First-principles data

[HSE06] CdSiO3 [Pmma]: calculated lowest direct bandgap = 3.734 eV; vs experimental value: CdSiO3 (P21/c): band gap = 5.1 eV (powder, 10 K, synchrotron UV-VUV luminescence excitation edge)
[r2SCAN+D3(BJ)] CaSbO3 [R-3], on the lattice of CaBiO3: calculated lowest direct bandgap = 2.179 eV
[TASK] HIrS2 [Pmn21]: calculated lowest direct bandgap = 1.078 eV
[HSE06] lanthanum lutetium oxide [R-3c]: calculated lowest direct bandgap = 5.738 eV; vs experimental value: LaLuO3 (Pnma): optical gap = 5.6 eV (at an unstated temperature, on a single crystal)
[N12-SX] Ba2Pb4HfO8 [I4/mmm], under 9 GPa pressure: calculated lowest direct bandgap = 1.791 eV
[HSE06] Zn2SbPO6 [Cmcm]: calculated lowest direct bandgap = 4.511 eV, harmonic mean of the directional hole effective masses = 2.846 m_e
[HSE06] Ba2PbTe3 [P-3m1], under biaxial strain of +2% in the (0001) plane, other dimensions fixed: calculated lowest direct bandgap = 2.207 eV, harmonic mean of the directional hole effective masses = 0.651 m_e, strain energy per atom = 6.826 meV/atom, avg. in-plane stress (+ = tension) = 1.361 GPa
[HSE12s] B6As5Sb [Cm], under biaxial strain of +1% in the (001) plane: calculated lowest direct bandgap = 1.632 eV
[evGW@r2SCAN] CuAgAsO3 [Pc]: calculated lowest direct bandgap = 2.220 eV
[HSE06@PBE] chalcopyrite AgGaS2 [I-42d]: calculated lowest direct bandgap = 2.210 eV; vs experimental value: band gap = 2.64 eV (chalcopyrite, 298 K, direct)
[HSE06] CsICl6 [R-3], under biaxial strain of -3% in the (0001) plane: calculated lowest direct bandgap = 3.390 eV, median energy of optical excitations = 5.862 eV, strain energy per atom = 2.795 meV/atom, avg. in-plane stress (+ = tension) = -0.385 GPa
[M11] In5AlAs4Sb2 [Pmm2], [010]–[100] shear strain: +5.4%: calculated lowest direct bandgap = 4.329 eV
[mTASK] Ge5STe4 [R-3m] (remark: doubtful: the gap is so narrow that the bands may be crossed or inverted): calculated lowest direct bandgap = 0.060 eV
[PBEsol+D3(BJ)] SrN6 [P21/m], uniaxial strain ∥ [100]: +1.5%: calculated lowest direct bandgap = 3.833 eV
[PBEsol+SOC] mercury(II) metavanadate [Amm2]: calculated lowest direct bandgap = 1.116 eV
[GLLB-SC] SiHBr3 [P63]: calculated lowest direct bandgap = 7.613 eV